Task: estimate the r2SCAN result for cubic InTiPd₂ (Fm3̄m, #225).
Answer: bulk modulus B0 158 GPa

Task: estimate the r2SCAN result for Fe4Co8Ga3Si (Pm-3m).
Answer: mean atomic volume 11.3 Å^3/atom

Task: estimate the HSE06 result for RbTmW2O8 (P-3m1) (remark: 4f moments left out).
Answer: net magnetic moment μ 0.00 Bohr magnetons per atom

Q: What does r2SCAN give for the (1 1 1) surface plane of cubic Pd₂₄Co₇Zr (Pm3̄m, #221)?
A: The surface formation energy is 1.56 J/m2.

Q: What does PBEsol give for Pd (Fm-3m)?
A: The ΔHf is 0.00 eV/atom.

Task: estimate the r2SCAN result for rhombohedral CeNaS₂ (R3̄m, #166) (remark: the magnetic order is undecided).
Answer: net magnetic moment μ 0.25 Bohr magnetons per atom

Task: estimate the RPBE result for cubic PdRuNb₆ (Pm3̄, #200).
Answer: Ead of H using RPBE -0.75 eV and energy of adsorption of H minus that of OH using the Hammer–Hansen–Nørskov revised PBE (RPBE) functional 0.74 eV

Q: What does r2SCAN give for trigonal Ta₃C₂ (P3̄m1, #164)?
A: The surface energy of the most stable facet and termination in the C-rich limit is 2.47 J/m2 and the work function of the most stable termination of the lowest-energy surface in the C-rich limit is 4.84 eV.

Task: estimate the r2SCAN result for monoclinic In₃Au₄Li₂ (C2/m, #12).
Answer: ΔHf -0.36 eV/atom

Q: What does r²SCAN0 give for Ca7Mg24NiO32 (Fmmm)?
A: The mean atomic volume is 10.1 Å^3/atom.

Q: What does r²SCAN+rVV10 give for orthorhombic Sc₂LiO₃ (Cmmm, #65)?
A: The net magnetic moment μ is 0.00 Bohr magnetons per atom.

Q: What does r2SCAN give for orthorhombic TaCu₃Te₂S₂ (Cmm2, #35)?
A: The bulk modulus B0 is 39 GPa.

Task: estimate the r2SCAN result for T2-Al₂MgC₂.
Answer: G 101 GPa and Young's modulus E 245 GPa

Task: estimate the r2SCAN result for Ca as a dilute alloying solute in cubic Ta₃TiC₄ (Pm3̄m, #221).
Answer: calcium heat of solution 0.71 eV, solution enthalpy ΔH_sol of Ca at the solid solubility limit 1.17 eV and change in supercell volume due to one Ca atom 6.2 Å³

Q: What does r2SCAN give for the (1 0 1̄) surface plane of monoclinic UZnSr₂O₆ (P2₁/c, #14)?
A: The surface formation energy is 0.88 J/m2.

Task: estimate the r2SCAN result for orthorhombic OsPt₁₅Se₁₆ (Fmm2, #42).
Answer: net magnetic moment μ 0.00 Bohr magnetons per atom

Q: What does r2SCAN give for the (1 1 0) surface plane of cubic La₃SiBr₃ (I4₁32, #214)?
A: The work function is 2.68 eV.

Q: What does r²SCAN+rVV10 give for monoclinic Bi₂Y₂O (C2/m, #12)?
A: The G is 30 GPa and the Young's modulus E is 78 GPa.

Task: estimate the r²SCAN+rVV10 result for monoclinic Sn₂Ag₃La (C2/m, #12).
Answer: calculated density 8.53 g cm⁻³, energy above the convex hull of competing phases 36 meV per atom, E_coh 3.82 eV/atom and density of states at the Fermi level 0.29 per eV per atom

Q: What does HSE06 give for monoclinic CaSiO₃ (P2₁/c, #14)?
A: The calculated VBM–CBM gap is 6.80 eV.

Q: What does HSEsol give for monoclinic Zn₁₂Mg₁₁CaSe₂₄ (Pm, #6)?
A: The net magnetic moment μ is 0.00 Bohr magnetons per atom.

Q: What does r2SCAN give for the (100) surface of Hg3SeS2 (C2)?
A: The surface formation energy is 0.16 J/m2.

Task: estimate the r²SCAN+rVV10 result for delta-GaSe (P6₃mc, #186).
Answer: calculated density 5.03 g cm⁻³, energy above the convex hull of competing phases -90 meV per atom and E_coh 3.54 eV/atom
When GaSe (hexagonal) is measured, the density is 5.03 g/cm³ (300 K).

Task: estimate the HSE06+D3 result for tetragonal SnCdLi₂Te₄ (I4̄, #82).
Answer: ΔHf -0.62 eV/atom

Task: estimate the the study of a defect in HSE06 (with r²SCAN+rVV10's lattice and size correction) result for Ge on Au's site in AuSO4 (Pbca).
Answer: donor level below the CBM (HSE06) 0.57 eV, HSE06 defect acceptor level above the VBM 2.68 eV and HSE06 ionization energy of the deepest defect level, measured from the nearer band edge 0.57 eV

Q: What does r²SCAN+rVV10 give for tetragonal ScAgBa₂O₄ (P4/mmm, #123)?
A: The calculated density is 5.79 g cm⁻³, the energy above the convex hull of competing phases is -1 meV per atom and the E_coh is 5.67 eV/atom.

Task: estimate the r2SCAN result for the (111) surface of PbZrO4 (P2/c) (on: cation).
Answer: energy of adsorption of NH₃ at a metal or metalloid ion site -1.62 eV

Q: What does r²SCAN, against HSE06's band edges give for Ga on Al's site in AlTaO4 (Pbcn)?
A: The donor level below the CBM is 4.28 eV and the depth of the defect's deepest level from the nearer band edge is 0.68 eV.

Task: estimate the HSE06 result for tetragonal ZnK₂GeTe₄ (I4̄2m, #121).
Answer: calculated minimum direct band gap 1.37 eV and calculated energy gap including spin-orbit interaction 0.96 eV

Task: estimate the HSE06+D3 result for rhombohedral SnGa₂Br₆ (R3, #146).
Answer: mean atomic volume 31.9 Å^3/atom

Task: estimate the r2SCAN result for Li4Ge5O12 (P-1).
Answer: mean atomic volume 9.9 Å^3/atom
In experiments on it, the volume is 9.88 Å³/atom (diffraction).

Q: What does PBEsol give for trigonal Co₂BiO₆ (P3̄1m, #162)?
A: The bulk modulus B0 is 136 GPa.